DFT results

AlBP2 (P3m1) | rVV10 | density of states N(E) averaged over approximately E$_F$ ± 0.2 eV 0.298 states/eV per atom
ZrNb5N6 (R32), at 3 GPa | PBEsol | V/N 10.5 Å3/atom
Hf$_2$CoNi$_3$Si$_4$ (C222), -3% uniaxial deformation along [100] | PBEsol | maximum first-shell Co–neighbour separation r$_{max}$ 2.228 Å | mean transverse normal strain 0.830 %
TaMoCo$_2$Al$_4$ (Pmm2) | PBE (remark: not the ground state) | enthalpy of formation -0.14 eV per atom
Sn2SeTe (Cm), +1.5% uniaxial strain along [001], other dimensions held | PBEsol | strain energy per atom 1.372 meV atom⁻¹ | uniaxial stress (tension positive) 1.185 GPa
ordered Mg$_{0.5}$Zn$_{0.5}$Te (P$\bar{4}$m2) | PBEsol | frequency of the lowest Γ-point optical mode (negative values denote imaginary frequencies) 50.63 cm-1
Sc2O2Se (I4/mmm) | SevenNet-0 (machine-learned potential) | second-order elastic constant C$_{44}$ 1.37 GPa
Sc$_2$O$_3$ (R3m), +1% strain along [1$\bar{1}$00], no Poisson relaxation | PBEsol | strain energy per atom 0.890 meV atom⁻¹ | uniaxial stress (tension positive) 2.595 GPa
ordered In0.25Ga0.25Al0.5N (Cm, No. 8) | PBE | computed minimum direct energy gap 1.591 eV
Bi$_2$Te$_3$ (R$\bar{3}$m) | PBE+D3 | frequency of the lowest Γ-point optical mode (negative values denote imaginary frequencies) 40.28 cm-1
fluorite-type Al$_2$Cu, (001)-plane biaxial strain: -1% | r2SCAN+D4 | density of states N(E) averaged over approximately E$_F$ ± 0.2 eV 0.267 states/eV per atom | average v$_F$ 11.77 10⁵ m/s | strain energy per atom 1.779 meV atom⁻¹ | mean biaxial stress (tension positive) -1.976 GPa
Ba$_2$OCl$_2$ (Cmmm), at the lattice parameters of Ba$_2$OBr$_2$ | HSE06@PBE | computed energy gap 4.65 eV
TaNbO$_5$ (Pm) | PBE | lattice constant a 3.868 Å | b-axis length 3.878 Å | lattice parameter c 6.827 Å | mass density 5.967 g/cm³ | average nearest-neighbour interatomic distance 1.929 Å
Sn$_2$ZrPtS$_4$Se$_4$, 2D sheet | optB86b-vdW | E$_{vac}$ − E$_{CBM}$ 5.47 eV
Zn4SSeTe2 (P3m1) | PBE | frequency of the lowest Γ-point optical mode (negative values denote imaginary frequencies) 31.58 cm-1
rutile TiO$_2$, (001)-plane biaxial strain: -3% | GFN1-xTB (tight binding) | conduction-band effective mass 1.03 mₑ; vs measured: unstrained TiO2 (anatase, I41/amd): electron mass = 1 m_e (approximate)
ordered MoS$_{1.5}$Se$_{0.5}$ (Pmm2) | r2SCAN+rVV10 (remark: doubtful: it includes the strain energy of another functional's geometry) | enthalpy of formation -0.97 eV per atom
ordered WS$_{0.5}$Se$_{1.5}$ (Pmn2$_1$), (001)-plane biaxial strain: -1.5% | PBE+D3(BJ) | lattice constant a 3.200 Å | b-axis length 5.538 Å | lattice parameter c 12.73 Å | mass density 9.371 g/cm³ | average nearest-neighbour interatomic distance 2.463 Å | distance from tungsten to the closest atom in its first coordination shell 2.398 Å
LuFe$_6$Ge$_3$Si$_3$ (P$\bar{6}$m2), spin-unpolarized | AM05 (remark: doubtful: it includes the strain energy of another functional's geometry) | relative energy vs. the run started from ferromagnetic order 111.0 meV per Fe atom
FeO (I$\bar{4}$m2) | PBE | density of states N(E) averaged over approximately E$_F$ ± 0.4 eV 1.148 states/eV per atom | maximum local spin moment 2.770 μ_B; vs measured: FeO (Fm-3m): ordered moment = 4.03 μB (for Fe, for the composition Fe₀.₉₉O, at 8 K, by neutron diffraction, on a powder)
HfTaSi$_8$C$_{10}$ (Cm) | GFN1-xTB (tight binding) | frequency of the lowest Γ-point optical mode (negative values denote imaginary frequencies) 86.92 cm-1
NbAs (I4$_1$md) | SCAN | V/N 17.5 Å3/atom; vs measured: volume = 17.39 Å³/atom (diffraction)
FeCo3 (C2/m) | MEAM (force field) | G$_{Hill}$ 76.07 GPa | E$_{Hill}$ 203.4 GPa | Hill-averaged Poisson ratio 0.337 | longitudinal wave velocity of the polycrystalline aggregate 6.017 km/s | polycrystalline transverse sound velocity 2.983 km/s | Debye temperature from elastic constants 444.2 K
ZrMoS$_4$ (P$\bar{6}$m2) | LDA | enthalpy of formation -1.22 eV per atom